First-principles data

Formula & Symmetry & Case & Functional & Result & expt. \\
\hline
VRhZn2 & F-43m, cubic & temperature: 300 & Boltzmann equation in PET-MAD, on a structure that the potential relaxed and DFT didn't & κC/(κP + κC) at 300 K (phonon BTE, ML potential) 14 %; 4-phonon scattering normalised by total scattering for heat-transporting modes at 300 K (phonon Boltzmann equation, MLFF) 13 %; phonon mean free path at 50% cumulative lattice thermal conductivity at 300 K (BTE, machine-learning potential) 2.8 nm & - \\
α-magnesium sulphate & - & - & r2SCAN+rVV10 & atomic volume 10.8 Å³ per atom & volume = 10.96 Å³/atom (4 K, diffraction) \\
KNbN2 & R-3m, rhombohedral & temperature: 600, bands: hse06, doping: 21 & Boltzmann transport with scattering in proportion to the density of states (r2SCAN's bands fitted to HSE06's, with spin-orbit coupling) & thermopower at 600 K for electron doping of 10²¹ cm⁻³ in the DOS scattering model -40 μV K⁻¹; thermoelectric power for 10²¹ holes/cm³ at 600 K assuming a relaxation time inversely proportional to the density of states 9 μV K⁻¹ & - \\
NaBi(CO3)2 & R-3, rhombohedral & - & r2SCAN, on the structure from r2SCAN, of the electrons alone, at long wavelengths & r2SCAN refractive index 1.823; r²SCAN-calculated refractive index anisotropy Δn 0.355 & - \\
MgGe3Te4 & R3m, rhombohedral & - & HSE & calculated smallest direct gap 0.84 eV & - \\
NbReO6 & C2 & - & r2SCAN+rVV10 & magnetic moment 0.00 μB/atom & - \\
Ge5Te4I2 & Cm, monoclinic & - & vdW-DF-cx & formation energy per atom -0.15 eV atom⁻¹ & - \\
Ba2Hg & I4/mmm, tetragonal & - & GGA-PBEsol & clean-limit coherence length 1568 nm; twice the first moment of the Eliashberg function α²F(ω) 22 meV²; London magnetic penetration depth of the defect-free crystal 65 nm; Allen–Dynes logarithmic average frequency 6.1 meV & - \\